Calculated properties

According to DFT-LDA, the (11-20) surface of ordered Ga0.5Al0.5Sb0.25As0.75 (R3m) (8.3 Å slab) has a calculated band gap of 1.0 eV.

Experiment gives Mg0.25Zn0.75O (alloy, P63mc) a band gap of 3.83 eV (film, optical absorption). At the DFT (PBEsol) level, the (010) surface of ordered Mg0.25Zn0.75O (Cm) (8.1 Å slab) shows a calculated band gap of 1.7 eV.